Simulation summary

TPSS run on tetragonal perovskite barium titanate, uniaxially strained by +1% along [001] finished: calculated lowest direct bandgap = 2.599 eV; vs experiment: unstrained BaTiO3 (tetragonal, P4mm): smallest direct gap = 3.13 eV (single crystal, 298 K, from k^2 extrapolation, optical absorption edge)
LDA run on delta-titanium hydride, uniaxially strained by -1.2% along [111] finished: calculated bandgap = 0.00 eV; vs experiment: unstrained TiH2 (Fm-3m): band gap = 0 eV (metallic, no gap)
PBE+U run on Ag1 Cu1 F6 V1 [P42nm, #102] finished: atomic volume = 13.7 Å³/atom
PBEsol run on Co3 Fe1 [Pm-3m, #221] (remark: doubtful) finished: Fermi velocity averaged over the Fermi surface = 2.918 10⁵ m/s
LDA run on ZrTiO4 (zirconium titanate) [Cmmm, #65], (100) biaxial strain, ε = -0.8% finished: atomic volume = 11.1 Å³/atom
PBEsol run on Ge2 Pd5 [R-3m, #166], lattice fixed to that of Cu5Ge2 finished: mean nearest-neighbour distance = 2.418 Å, average distance from the Pd site to its first coordination shell = 2.721 Å
PBE run on GaP (gallium phosphide) [F-43m, #216], lattice fixed to that of GaAs finished: calculated lowest direct bandgap = 0.910 eV; vs experiment: unstrained GaP (F-43m): smallest direct gap = 2.78 eV (298 K, at zone centre)
PBEsol run on Ge2 Si3 [Cm, #8] finished: directional harmonic mean hole mass ⟨1/m_h*⟩⁻¹ = 0.163 mₑ
PBE+D3(BJ) run on Cd1 O2 Sn1 [P4mm, #99], lattice fixed to that of SnZnO2 finished: calculated bandgap = 0.42 eV
MACE-MPA-0 (machine-learned potential) run on PrAs [Fm-3m] (remark: without LO-TO splitting) finished: highest optical phonon frequency at Γ = 137 1/cm
PBEsol run on In1 O3 Sc1 [R3c, #161], (10-10) biaxial strain, ε = +1.5% finished: unit-cell edge length c = 14.65 Å, density ρ = 5.567 g cm⁻³, mean nearest-neighbour distance = 2.081 Å, shortest center-to-vertex distance in the O coordination polyhedron = 2.062 Å, longest O bond length in the first coordination shell = 2.294 Å, lattice strain Δd/d_0 of the (10-10) planes = -1.355 %
PBE run on MnP-type NiSi [Pnma], +2% biaxial strain in the (001) plane finished: unit cell dimension a = 5.302 Å, unit-cell edge length b = 3.405 Å, unit-cell edge length c = 5.538 Å, density ρ = 5.766 g cm⁻³, mean nearest-neighbour distance = 2.303 Å, shortest center-to-vertex distance in the Si coordination polyhedron = 2.303 Å; vs experiment: NiSi (Pnma): a = 5.18, b = 3.34, c = 5.62 Å (diffraction, on the paper's own axes); unstrained NiSi (B31 (MnP type), Pnma): density = 5.86 g/cm³
rigid-ion Morse (force field) run on ZrO2 [P42/nmc], +1% uniaxial strain along [110] (remark: doubtful; without LO-TO splitting) finished: highest optical phonon frequency at Γ = 911 1/cm; vs experiment: unstrained ZrO2 (tetragonal, P42/nmc): highest zone-centre phonon = 648 cm⁻¹ (powder, Raman spectroscopy)
SevenNet-0 (machine-learned potential) run on Fe1 Mn1 Pt1 [P3m1, #156] finished: incompressibility = 251 GPa
r²SCAN run on BaMnO3 (barium manganite) [R3m, #160], (0001) biaxial strain, ε = +1.5% finished: magnetic moment = 0.20 μB per atom
PBE+D3(BJ) run on Se1 Te1 W1 [P63mc, #186], +2% [11-20] uniaxial strain, lateral dimensions fixed finished: directional harmonic mean hole mass ⟨1/m_h*⟩⁻¹ = 0.902 mₑ, strain energy per atom = 4.425 meV atom⁻¹, longitudinal stress in uniaxial tension (+) or compression (−) = 3.141 GPa
PBEsol run on Sc4InGaN6 [C2/m] finished: directional harmonic mean hole mass ⟨1/m_h*⟩⁻¹ = 0.537 mₑ
PBEsol run on Ge1 O6 Si2 [C2, #5] finished: unit cell dimension a = 8.664 Å, unit-cell edge length b = 4.929 Å, unit-cell edge length c = 5.509 Å, density ρ = 3.174 g cm⁻³, mean nearest-neighbour distance = 1.639 Å, lattice parameter β (conventional cell) = 90.64 deg
PBE run on Bi1 Sb5 Tl6 [P-4m2, #115], uniaxially strained by -2% along [100] finished: mean density of states in a window of roughly ±0.4 eV centred on E_F = 0.224 states/eV per atom, strain energy per atom = 1.419 meV atom⁻¹, longitudinal stress in uniaxial tension (+) or compression (−) = -0.569 GPa
PBEsol run on InSe (indium monoselenide), two-dimensional (2D) nanosheet finished: unit cell dimension a = 4.003 Å, unit-cell edge length b = 11.04 Å, mean nearest-neighbour distance = 2.644 Å, thickness between the outermost atoms = 3.376 Å
PET-OMat-S (machine-learned potential) run on C1 Hf2 N6 Zr5 [Cm, #8] finished: atomic volume = 12.1 Å³/atom
r²SCAN run on Si4 Sn1 [R3m, #160], (0001) biaxial strain, ε = +0.75% finished: atomic volume = 23.1 Å³/atom
PBEsol run on BC8 germanium finished: mean density of states in a window of roughly ±0.2 eV centred on E_F = 0.204 states/eV per atom
GFN1-xTB (tight binding) run on Pb3GeSe4 [P4/mmm] (remark: without LO-TO splitting) finished: highest optical phonon frequency at Γ = 182 1/cm